First-principles data

ZrNi$_6$Al (P4/mmm), -1.5% (110) biaxial strain / HSE06 / atomic volume: 12 A^3/atom
CdCN$_2$ (I-4m2) / r²SCAN / atomic volume: 17 A^3/atom [measured: CdCN2 (R-3m): volume 13.10 Å³/atom (diffraction)]
TiTaMo2 (Pmmm) / EAM (force field) (remark: without LO-TO splitting) / highest Γ-point phonon frequency: 286 cm-1
Ni3Pd (Fmmm) / LDA / electronic density of states near the Fermi level (within about 0.4 eV): 1.615 states/eV per atom / DOS spin polarization near E$_F$: -56.37 % / maximum local spin moment: 0.672 μB
ZnGa$_2$STe$_3$ (P1) / mBJ (remark: doubtful) / harmonic mean of the directional hole effective masses: 0.383 m_e
Hg$_2$InAlF$_4$ (P1) / HISS / computed E$_{gap}$: 0.3 eV
SrMg2TeO6 (R-3), at 10 GPa / r²SCAN / lowest ω$_{opt}$(Γ) (< 0 if imaginary): 101.2 cm-1 / ε$_∞$ (isotropic average): 3.165 / long-wavelength index of refraction (isotropic average): 1.779 / optical birefringence (extraordinary minus ordinary): 0.037
ScPt$_2$Ag (P4/mmm) / PBEsol / atomic volume: 16 A^3/atom
AuCuF$_6$ (R-3) / PET-MAD-S 1.6 (machine-learned potential) / atomic volume: 14 A^3/atom
Rb$_2$TlI$_3$ (Immm), -0.75% (001) biaxial strain / PBEsol / E$_{strain}$: 0.378 meV per atom / average in-plane stress (tensile positive): -0.169 GPa
SrCO$_3$ (R3m), -2.25% (11-20) biaxial strain / MS0 / atomic volume: 13 A^3/atom [measured: unstrained SrCO3 (Pnma): volume 12.84 Å³/atom (diffraction)]
Lu$_2$Se$_3$ (R-3c) / PET-MAD-S 1.6 (machine-learned potential) / atomic volume: 27 A^3/atom